First-principles data

Compound, Space group, Case, Theory, Remark, Result, lab value
Ca2AgPt3, R-3m, -, HSE06, -, formation energy -0.81 eV/atom, -
tetragonal Ga₂AlBN₄, P-42m, under +0.75% shear between [100] and [001], PET-OMat-S (machine-learned potential), -, energy relative to the unstrained cell 0.284 meV/atom; shear stress 1.291 GPa, -
trigonal Rb₂KCl₃, P-3m1, -, WC, -, formation energy -1.99 eV/atom, -
tetragonal BaAg₂SiSe₄, I-42m, -, N12-SX, -, calculated band gap 1.15 eV, band gap = 1.83 eV (tetragonal)
tetragonal Ba₂ZnIn, P4/mmm, -, PET-OMat-S (machine-learned potential), -, elastic constant C44 15.53 GPa; Poisson's ratio (Hill average) 0.307; longitudinal speed of sound in a polycrystal 2.690 km/s; transverse speed of sound in a polycrystal 1.418 km/s; elastic Debye temperature 141.0 K, -
orthorhombic Pb₃Se₂Te, Imm2, keeping the Hg₃Se₂Te lattice, PBEsol, -, lowest optical phonon at the zone centre (negative if imaginary) 23.26 cm⁻¹, -
tetragonal Ag₂Cu, I4/mcm, -, vdW-DF-C09, without LO-TO splitting, highest zone-center phonon 293 cm-1, -
Na2TiCrTe4, P2/m, -, r2SCAN, -, magnetic moment 0.50 μB/atom, -
tetragonal TiNb₂Ga, P4₂/mmc, -, BEEF-vdW, -, formation energy -0.21 eV/atom, -
cubic MnCo₂Ge, Fm-3m, "(001) biaxial strain, ε = -4.5%", r²SCAN+SOC, -, magnetic moment 1.25 μB/atom, "unstrained MnCo2Ge (Fm-3m): saturation moment per atom = 1.272 μB (polycrystal, saturation magnetisation from M-H loops at 5 K)"
hexagonal TeAsCl, P6₃mc, "ε_[1-100] = +1.2%, uniaxial", rVV10, -, "energy relative to the unstrained cell 0.694 meV/atom; uniaxial stress, positive in tension 0.670 GPa", -
orthorhombic YCoC₂, Amm2, -, r2SCAN, -, formation energy -0.46 eV/atom, -